Simulation summary

Calculations on Co4HfZrSi4 (space group C2/m) (+2% biaxial strain in the (100) plane) with PBE yield a calculated band gap of 0.00 eV.

Calculations on IrS$_{2}$ (space group P6$_{3}$/mmc) with optB88-vdW (remark: doubtful: it includes the strain energy of another functional's geometry) yield an energy relative to the Pnma structure of 517.1 meV/atom.

Calculations on Tl$_{3}$SbS$_{3}$ (space group R3m) (ε_[11$\bar{2}$0] = +1.5%, uniaxial) with PBEsol (remark: without LO-TO splitting) yield a highest zone-center phonon of 304 cm⁻¹. Experimentally, unstrained Tl3SbS3 (R3m) has a highest zone-centre phonon of 326 cm⁻¹ (powder, 77 K, infrared absorption).

Calculations on IrO$_{2}$ (space group P4$_{2}$/mnm) with WC yield a density of states within about 0.2 eV of the Fermi level of 0.479 states/eV per atom.